formula & symmetry & system & experiment & theory & remark & result \\
\hline
LaNiZnAl & R3m & - & - & r2SCAN+rVV10 & - & basal-plane ρλ 13.09 10⁻¹⁶ Ω m²; ρλ product along [001] 18.27 10⁻¹⁶ Ω m² \\
Pb$_{3}$Zn$_{2}$S$_{3}$Te$_{2}$ & R3m, No. 160 & - & - & HSE06 hybrid DFT & doubtful: the cells may differ in a second way, such as a distortion that only some of them made, so their differences needn't come from the stated change & calculated minimum direct band gap 0.877 eV \\
Na$_{2}$PbSe$_{2}$ & P-3m1, No. 164 & - & - & r2SCAN meta-GGA & - & formation energy from the elements -1.01 eV atom⁻¹ \\
TiGe$_{3}$C$_{4}$ & P3m1, No. 156 & - & - & r2SCAN meta-GGA & - & harmonic mean of the directional hole effective masses 0.498 m_0 \\
Ta$_{3}$TiV$_{2}$C$_{6}$ & P4mm, No. 99 & - & - & GGA-PBEsol & - & B$_{0}$ 320 GPa \\
V$_{5}$W$_{4}$ & P-3m1, No. 164 & - & - & DFT-LDA & - & mean density of states in a window of roughly ±0.2 eV centred on E$_{F}$ 0.886 states/eV per atom \\
WTlOI$_{4}$ & C2/m, No. 12 & - & - & HISS & - & mean density of states in a window of roughly ±0.4 eV centred on E$_{F}$ 0.310 states/eV per atom \\
Hf2TaWS4Se4 & C2/m & - & - & rVV10 & - & B$_{0}$ 42 GPa \\
Ti$_{2}$AgH$_{2}$ & I4/mmm, No. 139 & using the Ti$_{2}$FeH$_{2}$ cell parameters & - & r2SCAN meta-GGA & - & minimum optical phonon frequency ω$_{min}$ at the Γ point (imaginary modes negative) 182.8 cm-1 \\
WVSi$_{2}$ & P4mm, No. 99 & - & - & r2SCAN meta-GGA & - & resistivity ρ at 300 K 20.6 μΩ·cm \\
Ga2AlBSb4 & R3m & - & - & AM05 & doubtful: it includes the strain energy of another functional's geometry & formation energy from the elements 0.13 eV atom⁻¹ \\
Co$_{2}$Zn$_{2}$Ge & P-3m1, No. 164 & - & - & HSE06 hybrid DFT & - & formation energy from the elements 0.21 eV atom⁻¹ \\
Mo$_{2}$SnS$_{6}$ & P-3m1, No. 164 & using the Hf$_{2}$SnS$_{6}$ cell parameters & - & r2SCAN+rVV10 & - & minimum optical phonon frequency ω$_{min}$ at the Γ point (imaginary modes negative) 16.28 cm-1 \\
alpha-AgGaO$_{2}$ & R-3m, No. 166 & - & AgGaO2 (Pna21): volume = 13.59 Å³/atom (293 K, diffraction) & HSE06 hybrid DFT & - & volume per atom 12.0 Å^3/atom \\
ZrHfNbN$_{3}$ & P3m1, No. 156 & -2.25% (0001) biaxial strain & - & HSE03 & doubtful & total energy per atom referenced to zero strain 18.11 meV atom⁻¹ \\
ZrNbSb & I4/mmm, No. 139 & - & - & r2SCAN meta-GGA & - & a-axis length 4.119 Å; cell length c 15.00 Å; calculated density 7.986 g cm⁻³; average nearest-neighbour interatomic distance 2.924 Å; shortest Sb nearest-neighbour distance 2.925 Å; maximum first-shell Sb–neighbour separation r$_{max}$ 2.941 Å \\
ordered GaAlSb$_{1.5}$P$_{3.5}$ & Imm2, No. 44 & - & - & TASK & - & calculated VBM–CBM gap 0.00 eV \\
In2GaAl2As5 & Imm2 & - & - & GGA-PBEsol & - & electron effective mass m* 0.04 m_0 \\
La$_{2}$ScRhZn$_{2}$ & I4/mmm, No. 139 & - & - & r2SCAN meta-GGA & doubtful: the cell and its end members may not have kept one structure & alloy formation enthalpy from the P4/mmm parent compounds Sc$_{3}$RhZn$_{2}$ and La$_{3}$RhZn$_{2}$ 78.50 meV atom⁻¹ \\
ordered Na$_{2}$AuP$_{0.5}$Sb$_{0.5}$ & Amm2, No. 38 & - & - & PET-OMat-S (machine-learned potential) & without LO-TO splitting & highest Γ-point phonon frequency 308 cm-1 \\
Ti3MoSi2 & P4/mmm & - & - & PET-MAD-S 1.6 (machine-learned potential) & - & volume per atom 15.1 Å^3/atom \\
KS & Immm, No. 71 & - & - & PBEsol+D3 & - & volume per atom 30.7 Å^3/atom \\
BaSr$_{5}$SPo$_{3}$Te$_{2}$ & Cm, No. 8 & - & - & HSE06 hybrid DFT & - & mean distance between the polonium site and the 6 closest atoms 3.422 Å \\
InSnI$_{3}$ & C2/m, No. 12 & - & - & PET-MAD-S 1.6 (machine-learned potential) & - & formation energy from the elements -0.66 eV atom⁻¹ \\